First-principles data

Crystal & Symmetry & Case & Method & Remark & Volume [Å³ per atom] & experimental value \\
\hline
Pb$_5$OS$_4$ & I4/mmm, tetragonal & - & MACE-MPA-0 (machine-learned potential) & - & 25.6 & - \\
hafnium ditelluride (HfTe$_2$) & P$\bar{3}$m1, trigonal & - & rev-vdW-DF2 & - & 29.8 & - \\
Ba$_2$ZrTiO$_6$ & Pmm2, orthorhombic & at 3 gigapascals & MACE-MPA-0 (machine-learned potential) & - & 14.2 & - \\
14H-silicon carbide & - & +0.8% uniaxial strain parallel to [1$\bar{1}$00] & PET-OMat-S (machine-learned potential) & - & 10.5 & unstrained SiC (P3m1): volume 10.35 Å³/atom (diffraction) \\
IrCo$_2$NiGe$_2$ & P$\bar{4}$m2, tetragonal & - & PBE & - & 13.6 & - \\
hexagonal molybdenum phosphide & - & - & SCAN & - & 14.3 & volume 14.35 Å³/atom (diffraction) \\
sulvanite-type copper niobium sulfide & - & -1% uniaxial strain parallel to [001] & LDA & - & 19.2 & unstrained Cu3NbS4 (P-43m): volume 20.80 Å³/atom (294 K, diffraction) \\
Hf$_2$V$_2$Si$_3$Ge & Pm, monoclinic & - & PBEsol & - & 15.3 & - \\
ZnTlGaO4 & R3m & +2% uniaxial strain along [11-20] & PBE & - & 12.8 & - \\
K2NiF4-type rubidium tetrafluorozincate & - & - & SevenNet-0+D3(BJ) (machine-learned potential) & - & 17.1 & - \\
hafnium germanate (HfGeO$_4$) & Cmmm, orthorhombic & - & SevenNet-l3i5 (machine-learned potential) & - & 11.2 & HfGeO4 (I41/a): volume 10.34 Å³/atom (diffraction) \\
Ta$_2$RuFe & P4/mmm, tetragonal & - & PBE & - & 15.2 & - \\
NaAuTe & P6$_3$/mmc, hexagonal & +1% uniaxial strain parallel to [0001] & MACE-MPA-0 (machine-learned potential) & - & 28.3 & unstrained NaAuTe (P63/mmc): volume 25.54 Å³/atom (diffraction) \\
In3GaO6 & R3 & -2% biaxial strain in the (0001) plane & PET-OMAD-S (machine-learned potential) & - & 11.7 & - \\
LaBiAl$_2$O$_6$ & R32, rhombohedral & - & revPBE & - & 11.4 & - \\
Cd4CBr4 & I4/mmm & - & SevenNet-l3i5 (machine-learned potential) & - & 22.8 & - \\
Co$_3$SSe$_2$ & P4/nmm, tetragonal & - & LDA & doubtful & 15.7 & - \\
β-quartz silica & - & - & rev-vdW-DF2 & - & 13.8 & volume 13.23 Å³/atom (diffraction) \\
Tl$_4$Ga$_4$S$_3$Se$_5$ & P3m1, trigonal & - & LDA & - & 25.1 & - \\
Zr$_5$HfN$_6$ & Pmmm, orthorhombic & - & PBEsol & - & 11.7 & - \\
MgZn$_5$O$_6$ & Cm, monoclinic & -0.75% (001) biaxial strain & MACE-MPA-0+D3(BJ) (machine-learned potential) & - & 12.0 & - \\
HfTaN & Pmn21 & Pmn21 order with 42% unlike pairs & r2SCAN & - & 14.1 & - \\
lead zirconate (PbZrO$_3$) & Amm2, orthorhombic & -1.6% (001) biaxial strain & CHGNet 0.3.0+D3(BJ) (machine-learned potential) & - & 14.8 & unstrained PbZrO3 (Amm2): volume 14.36 Å³/atom (diffraction) \\
SrCaO$_2$ & R$\bar{3}$m, rhombohedral & - & LDA & - & 14.7 & - \\
LaLuS3 & P3m1 & - & PBE & - & 24.5 & - \\
thallium hexafluoroarsenate (TlAsF$_6$) & R$\bar{3}$, rhombohedral & - & PET-MAD-S 1.6 (machine-learned potential) & - & 15.2 & - \\
ZnAl$_2$P$_2$I$_2$ & R3m, rhombohedral & - & LDA & - & 25.5 & - \\
InAlO3 & Pm-3m & at 2 GPa & PBEsol & - & 9.8 & - \\
sodium bifluoride (NaHF$_2$) & R$\bar{3}$m, rhombohedral & - & r²SCAN+D4 & - & 11.4 & volume 11.98 Å³/atom (diffraction) \\
SrPbTi$_2$O$_6$ & P4/mmm, tetragonal & P4/mmm site ordering, fraction of unlike pairs = 33% & PET-OMAD-S (machine-learned potential) & - & 11.9 & - \\
MgCdCu$_2$O$_4$ & P4mm, tetragonal & - & rev-vdW-DF2 & - & 13.3 & - \\
germanium dioxide (GeO$_2$) & P4$_3$2$_1$2, tetragonal & - & r2SCAN & - & 14.7 & GeO2 (P42/mnm): volume 9.23 Å³/atom (diffraction) \\